First-principles data

WTaCu2 in P-6m2, on the lattice of TiTaCu2 | DFT-r2SCAN | computed band gap 0.0 eV
CaSc₂Cu₃ in P4/mmm, no. 123 | DFT-HSE06 | bulk modulus 64 GPa
ordered In₀.₅Al₀.₅N in Pmc2₁, no. 26, -1.6% equibiaxial strain in (010) | HSE03 | computed band gap 2.4 eV [expt.: In0.5Al0.5N (alloy, wurtzite, P63mc): optical gap 2.56 eV (film, sputtered on sapphire, degenerate n-type 10^20-10^21 cm-3, Burstein-Moss shifted)]
Mg₄LaAg in P4/mmm, no. 123 | WC | lowest optical phonon at the zone centre (negative if imaginary) 67.03 cm⁻¹
Na₂MgCdAs₂ in P4̄m2, no. 115 | BEEF-vdW | energy of formation -0.5 eV per atom
LaAuO3 in Ama2 | DFT-PBEsol (remark: doubtful) | mean electron mass 2.71 electron masses
Au₃In in Pm3̄m, no. 221 | PET-MAD-S 1.6 (machine-learned potential) | volume 19 Å³ per atom [expt.: Au3In (Pmmn): volume 17.98 Å³/atom (diffraction)]
YSc₂In₃Se₆ in C2/m, no. 12 | r²SCAN+SOC | energy of formation -1.4 eV per atom
Pb5S4Se in C2/m | DFT-HSE06 | computed band gap 0.7 eV
Ca₂BiSbO₆ in R3̄, no. 148, with the lattice vectors of Ba₂BiSbO₆ | DFT-HSE06 | computed band gap 3.3 eV
MgPbF₆ in Fm3̄m, no. 225 | optB88-vdW | mean electron mass 0.56 electron masses
CaLaIn₄ in Imm2, no. 44 | DFT-PBEsol (remark: without LO-TO splitting) | top optical phonon 164 cm⁻¹
HfMoTe₄ in P2, no. 3 | vdW-DF | computed band gap 0.0 eV
delafossite PdCoO₂, under 7.5 GPa | DFT-r2SCAN | lattice constant a 2.789 Å | lattice constant c 17.66 Å | density 8.265 g/cm³ | mean distance to the nearest neighbour 1.902 Å | shortest distance from O to its first shell of neighbours 1.875 Å | longest distance from O to its first shell of neighbours 1.981 Å [expt.: PdCoO2 (3R delafossite, R-3m) at ambient pressure: a = 2.83, c = 17.73 Å (300 K)]
Li₅PO in P4/mmm, no. 123 | PBEsol+D3(BJ) | hole mass (harmonic mean over directions) 0.382 m_e
double perovskite strontium aluminum tantalate in Fm3̄m, no. 225, +3% equibiaxial strain in (110) | DFT-r2SCAN | lowest optical phonon at the zone centre (negative if imaginary) 29.39 cm⁻¹ | mean electronic relative permittivity 4.013 | long-wavelength refractive index (mean over directions) 2.003
MgZn₃S₂Se₂ in C2, no. 5 | PBEsol+D3(BJ) | computed band gap 1.8 eV
La₂Ir₂Ni in Immm, no. 71, under biaxial strain of +4.5% in the (001) plane, other dimensions fixed | PET-OMat-S (machine-learned potential) (remark: without LO-TO splitting) | top optical phonon 171 cm⁻¹
RbCsAgAu₃P₂ in Cm, no. 8 | TM | volume 31 Å³ per atom
RbAlSe₂ in I4/mcm, no. 140 | mTASK | mean electron mass 0.45 electron masses
ZrTi5O3 in P31m | DFT-r2SCAN | density of states within about 0.4 eV of the Fermi level 0.365 states/eV per atom | highest zone-centre vibration of the computed cell 503.1 cm⁻¹ | energy of mixing from Ti2O and Zr2O in the P-3m1 structure 43.82 meV/atom
Hf₂TaS₃Te₃ in P3m1, no. 156 | DFT-HSE06 | density of states within about 0.2 eV of the Fermi level 0.288 states/eV per atom
hafnium orthosilicate in P4̄2₁m, no. 113 | G0W0+BSE | binding energy of the lowest direct exciton 0.699 eV | refractive index at 589 nm with excitons 1.950
TiMo2Si6 in C222 | PET-MAD-S 1.6 (machine-learned potential) | volume 13 Å³ per atom